Calculated properties

Task: estimate the DFT-PBE result for cubic CrFeCoSi (F$\bar{4}$3m, cubic) (remark: doubtful).
Answer: volume per atom 11.3 Å³/atom

Q: What does SevenNet-0+D3(BJ) (machine-learned potential) give for monoclinic Bi$_{4}$Sb$_{2}$Te$_{9}$ (C2/m, monoclinic) (uniaxial [010] strain of -4.5%)?
A: The strain-induced change in total energy is 6.410 meV atom⁻¹ and the axial stress under uniaxial loading (tensile positive) is -1.397 GPa.

Q: What does GW (G0W0@PBE) give for trigonal ordered GaTe$_{0.5}$Se$_{0.5}$ (P$\bar{3}$m1, trigonal)?
A: The calculated E$_{g}$^dir is 1.070 eV.
Experimentally, GaTe0.5Se0.5 (alloy, monoclinic, C2/m) has a band gap of 1.8 eV (nanostructure, photoluminescence).

Q: What does DFT-PBEsol give for orthorhombic Ga$_{5}$AlP$_{3}$As$_{3}$ (Pmm2, orthorhombic)?
A: The softest optical mode frequency at q = 0 (negative if unstable) is 58.32 1/cm.

Q: What does SevenNet-l3i5 (machine-learned potential) give for tetragonal TiTaNbSi$_{3}$ (I4mm, tetragonal)?
A: The formation energy from the elements is -0.32 eV atom⁻¹.

Q: What does DFT-PBE give for TlMgLaMoO6 (F-43m)?
A: The harmonic average of the effective mass of holes over crystal directions is 1.068 m_0.

Q: What does DFT (LDA) give for 21R-SiC ((11$\bar{2}$0) in-plane biaxial strain of +1%)?
A: The harmonic average of the effective mass of holes over crystal directions is 0.682 m_0, the strain-induced change in total energy is 3.506 meV atom⁻¹ and the mean in-plane stress σ$_{∥}$ (positive = tensile) is 5.489 GPa.
In the lab, unstrained SiC (phase not stated) shows a hole mass of 1 m_e.

Task: estimate the hybrid DFT (HSE06) result for cubic BaZrO$_{3}$ (Pm$\bar{3}$m, cubic) (constrained to the BaMoO$_{3}$ lattice).
Answer: calculated band-gap energy 4.92 eV
Experimentally, unstrained BaZrO3 (cubic perovskite, Pm-3m) has a band gap of 5.3 eV.

Task: estimate the DFT-PBEsol result for a sheet of Zn2PBr.
Answer: softest optical mode frequency at q = 0 (negative if unstable) 49.57 1/cm

Task: estimate the SevenNet-l3i5 (machine-learned potential) result for rhombohedral RbCd$_{2}$BO$_{3}$F$_{2}$ (R32, rhombohedral) (remark: without LO-TO splitting).
Answer: highest optical phonon frequency at Γ 1199 1/cm

Task: estimate the DFT-PBE result for BaK2S2 (P-3m1).
Answer: volume per atom 33.3 Å³/atom

Task: estimate the DFT (r2SCAN) result for monoclinic Li$_{4}$NbCu$_{3}$O$_{8}$ (C2/m, monoclinic) (remark: doubtful: it includes the strain energy of another functional's geometry).
Answer: formation energy from the elements -1.73 eV atom⁻¹

Task: estimate the PET-OMat-S+D3(BJ) (machine-learned potential) result for monoclinic HfPtSe$_{4}$ (P2/m, monoclinic).
Answer: formation energy from the elements -0.77 eV atom⁻¹

Q: What does DFT-PBE give for 1T-LiTiS$_{2}$?
A: The volume per atom is 15.9 Å³/atom.
Experimentally, LiTiS2 (P-3m1) has a volume of 16.03 Å³/atom (diffraction).

Q: What does DFT (r2SCAN) give for orthorhombic Ru$_{3}$NiPt$_{2}$Al$_{6}$ (Cmmm, orthorhombic)?
A: The formation energy from the elements is -0.92 eV atom⁻¹.

Task: estimate the SevenNet-0 (machine-learned potential) result for cubic TaMoW$_{2}$ (F$\bar{4}$3m, cubic).
Answer: arithmetic mean of the Voigt and Reuss shear moduli 41.62 GPa, polycrystalline Young's modulus (Hill) 118.9 GPa, stiffness matrix element C11 328.7 GPa, stiffness matrix element C12 247.8 GPa, stiffness matrix element C44 42.41 GPa and Poisson's ratio (Hill) 0.428